DFT results

At the MACE-MPA-0 (machine-learned potential) level, Ta4Cr3WN4 in I4mm shows a volume of 11.4 Å³ per atom. As measured, RbCO2 (Pbam) has a volume of 16.09 Å³/atom (diffraction). According to DFT (PBEsol), β-RbCO2 has a volume of 15.9 Å³ per atom. As measured, CdS (F-43m) has a volume of 24.81 Å³/atom (diffraction). At the hybrid DFT (HSE06) level, orthorhombic CdS in #59 shows a volume of 27.9 Å³ per atom. According to MACE-MPA-0 (machine-learned potential), monoclinic NbTa2CaO8 in #8 has a volume of 14.9 Å³ per atom. At the MACE-MPA-0 (machine-learned potential) level, CdHgZn6Te3Se5 in Cm shows a volume of 27.6 Å³ per atom. At the EAM (force field) level, rhombohedral Pd3Fe in #166 shows a volume of 14.0 Å³ per atom. According to DFT (r2SCAN), monoclinic SnMg3STe3 in #8 has a volume of 25.9 Å³ per atom. According to vdW-DF2, orthorhombic SnVO4 in #65 has a volume of 11.8 Å³ per atom. According to DFT (r2SCAN), tetragonal FeLaCN in #129 has a volume of 12.2 Å³ per atom. At the DFT (r2SCAN) level, hexagonal Sn2Al3RhLa3 in #189 shows a volume of 24.8 Å³ per atom. According to DFT (PBEsol), monoclinic Ni2Co2W3NbGe4 in #6 has a volume of 13.3 Å³ per atom. According to DFT (PBEsol), orthorhombic Fr2GeAs2 in #72 has a volume of 37.3 Å³ per atom. At the PET-OMAD-S (machine-learned potential) level, CaLaPd4Ga2 in P-6m2 shows a volume of 19.5 Å³ per atom. At the PET-MAD-S 1.6 (machine-learned potential) level, HgZnSe2 in Pmn21 shows a volume of 26.0 Å³ per atom. According to PET-OMAD-S+D3(BJ) (machine-learned potential), rhombohedral ordered In0.6Ga0.4P0.4Sb0.6 in #160 has a volume of 27.5 Å³ per atom. At the MACE-MPA-0 (machine-learned potential) level, orthorhombic ordered Hf1.5Ti0.5Pt3 in #38 shows a volume of 17.4 Å³ per atom.